First-principles data

crystal & space group & system & experimental value & method & remark & calculated band gap E$_{g}$ [eV] \\
\hline
SrGeO3 & Pm-3m & at 10 GPa & SrGeO3 (cubic perovskite, Pm-3m) at ambient pressure: band gap 2.7 eV & TPSSh & - & 2.1 \\
orthorhombic Ag$_{2}$CuSn & No. 47 & - & - & BEEF-vdW & - & 0.0 \\
monoclinic ordered Sc$_{0.6}$Ga$_{0.4}$N & No. 12 & - & - & evGW0@r²SCAN & - & 2.3 \\
Sc2InGaN4 & R3m & - & - & DD-r²SCANH & - & 2.1 \\
orthorhombic CoGa$_{2}$Y & No. 63 & - & - & HSE & - & 0.0 \\
monoclinic H$_{2}$Rb$_{2}$Te & No. 15 & (100) in-plane biaxial strain of +1.6% & - & r²SCAN+D3(BJ)-ATM & - & 3.5 \\
hexagonal Al$_{2}$YZn$_{3}$ & No. 191 & - & - & LDA & - & 0.0 \\
La2SeO5 & Aem2 & - & - & HSE06+D3(BJ) & - & 5.0 \\
tetragonal BLiO$_{4}$Ti & No. 82 & - & - & DD-r²SCANH & - & 7.0 \\
anti-CdI2-type OTi$_{2}$ & - & -1% axial strain in the [1$\bar{1}$00] direction & - & r²SCAN+D3(BJ)-ATM & - & 0.0 \\
rhombohedral N$_{2}$SiZn & No. 160 & - & - & r²SCAN+rVV10 & - & 1.1 \\
trigonal S$_{2}$Se$_{2}$SnTi & No. 164 & P = 6 GPa & - & HSE06+D3(BJ) & - & 0.0 \\
triclinic ordered ScTe$_{0.5}$Se$_{1.5}$ & No. 1 & -4.5% (010) biaxial strain, out-of-plane dimension fixed & - & r²SCANh & - & 0.7 \\
monoclinic ordered Al$_{2}$Se$_{1.5}$S$_{1.5}$ & No. 8 & -1% axial strain in the [001] direction & - & GW (G₀W₀@r²SCAN) & - & 2.6 \\
rhombohedral AsErOZn & No. 166 & at the lattice parameters of LaZnAsO & - & HSE & doubtful: the run may have ended in a false, metastable or unconverged electronic or spin state & 0.0 \\
orthorhombic Hf$_{2}$MoN$_{4}$Zr & No. 47 & - & - & LDA & - & 0.0 \\
tetragonal Na$_{2}$PS$_{4}$Tl & No. 121 & - & - & optB86b-vdW & - & 2.7 \\
BaCaSnO4 & Cmcm & - & - & GGA-PBEsol & - & 2.7 \\
monoclinic O$_{4}$SbY & No. 14 & - & - & mTASK & - & 4.1 \\
triclinic Cl$_{5}$CuFLiSr & No. 1 & - & - & HISS & - & 1.7 \\
tetragonal AgHf$_{2}$Zr & No. 123 & - & - & HSE & - & 0.0 \\
rhombohedral Hg$_{4}$PbSe$_{2}$Te$_{3}$ & No. 160 & - & - & AM05 & - & 0.0 \\
hexagonal AlCu$_{2}$SiZn$_{4}$ & No. 187 & - & - & HSE & - & 0.0 \\
zinc-blende InP & F-43m & - & band gap 1.29 eV (zincblende, 300 K) & QSGW & - & 1.5 \\
2H-WSe2 & P63/mmc & -0.5% uniaxial strain along [11-20] & unstrained WSe2 (layer-type, P63/mmc): band gap 1.2 eV & HSEsol & - & 1.4 \\
Mg2La2Pd & I4/mmm & +3% biaxial strain in the (001) plane, other dimensions held & - & HSE & - & 0.0 \\
tetragonal GeHfN$_{2}$O & No. 107 & - & - & SCAN+rVV10 & - & 0.4 \\
rhombohedral Br$_{4}$RaSr & No. 166 & +3% (0001) biaxial strain, out-of-plane dimension fixed & - & HSE & - & 5.1 \\
hexagonal Al$_{2}$GaN$_{3}$ & No. 186 & (0001) in-plane biaxial strain of -0.5% & Al2GaN3 (alloy, P63mc): band gap 4.87 eV (film, optical transmittance and reflectance) & HSE03 & - & 4.4 \\
epsilon-OTi & - & (10$\bar{1}$0) in-plane biaxial strain of -0.8% & - & HSE & - & 0.0 \\
cubic HfPtSi & No. 216 & - & - & r²SCANh & - & 1.9 \\
monoclinic As$_{2}$BIn$_{4}$PSb$_{2}$ & No. 8 & (001) in-plane biaxial strain of -1.6% & - & r²SCAN & doubtful: the gap is so narrow that the bands may be crossed or inverted & 0.1 \\